First-principles data

triclinic LaLuB2O6 (space group P-1); r²SCAN; bulk modulus: 165 GPa
HfCu4Al8 (space group I4/mmm); r²SCAN; bulk modulus: 126 GPa
orthorhombic CsBiO2 (space group Pbcm); r²SCAN; bulk modulus: 13 GPa
BeZnAsI (space group Pna21); r2SCAN+rVV10; bulk modulus: 43 GPa
trigonal Ba3Sr3Mn4Cr2O18 (space group P321); r²SCAN; bulk modulus: 84 GPa
ScAlO3 perovskite; r²SCAN; bulk modulus: 229 GPa; vs expt.: bulk modulus = 218 GPa (isothermal equation of state from diffraction to 5.2 GPa)
MnIrB2 (space group Amm2); r²SCAN; bulk modulus: 256 GPa
triclinic Ca5Zn7Mo6O30 (space group P-1); r²SCAN; bulk modulus: 41 GPa
triclinic TlAl7Cr7SnSb8O48 (space group P1); r2SCAN+U; bulk modulus: 225 GPa
orthorhombic Bi2Se3 (space group Cmcm); r2SCAN+rVV10; bulk modulus: 33 GPa; vs expt.: Bi2Se3 (R-3m): bulk modulus = 32.9 GPa (powder, equation-of-state fit)
SeO2 (space group Ama2); r2SCAN+rVV10; bulk modulus: 32 GPa
rhombohedral Pt3Te2 (space group R32); r2SCAN+rVV10; bulk modulus: 126 GPa
orthorhombic CaGdLuO4 (space group Imma); r²SCAN; bulk modulus: 121 GPa
Co3IrPd4 (space group P4mm); r²SCAN; bulk modulus: 204 GPa
orthorhombic YPbSnGe (space group Cmcm); LDA; bulk modulus: 66 GPa
SnGeS4 (space group Pban); r2SCAN+rVV10; bulk modulus: 31 GPa
orthorhombic Ti7Al13 (space group Pmmm); r²SCAN; bulk modulus: 117 GPa
gadolinium aluminum garnet (Gd3Al5O12); r²SCAN; bulk modulus: 185 GPa
Sc2TaC2Br (space group P-3m1); r²SCAN; bulk modulus: 135 GPa
rhombohedral ScInO2 (space group R-3m); r²SCAN; bulk modulus: 130 GPa
hexagonal LiMg2Zn3 (space group P63/mmc); r²SCAN; bulk modulus: 59 GPa
hexagonal PtTl (space group P63/mmc); r²SCAN; bulk modulus: 108 GPa
orthorhombic Ta2Nb3O12 (space group Pbcn); r²SCAN; bulk modulus: 70 GPa
rhombohedral RbZr4N5 (space group R-3m); r2SCAN+rVV10; bulk modulus: 174 GPa
tetragonal Fe6Co3Pd (space group P4/mmm); r²SCAN; bulk modulus: 185 GPa
monoclinic Mn3FeTa2N6 (space group P21); r²SCAN; bulk modulus: 127 GPa
Li2FeAlO4 (space group I-4); r2SCAN+U; bulk modulus: 96 GPa
orthorhombic Pd3AuS4 (space group Cmmm); r²SCAN; bulk modulus: 104 GPa
tetragonal Mg2ZrRh2 (space group I4/mmm); r²SCAN; bulk modulus: 94 GPa
monoclinic Ag2MgSn2Cl8 (space group C2); r2SCAN+rVV10; bulk modulus: 29 GPa
triclinic LiCu5Mg3Zn4Al4Se16 (space group P1); r²SCAN; bulk modulus: 61 GPa
orthorhombic ordered Mg0.5Cd0.5As2 (space group F222); r²SCAN; bulk modulus: 43 GPa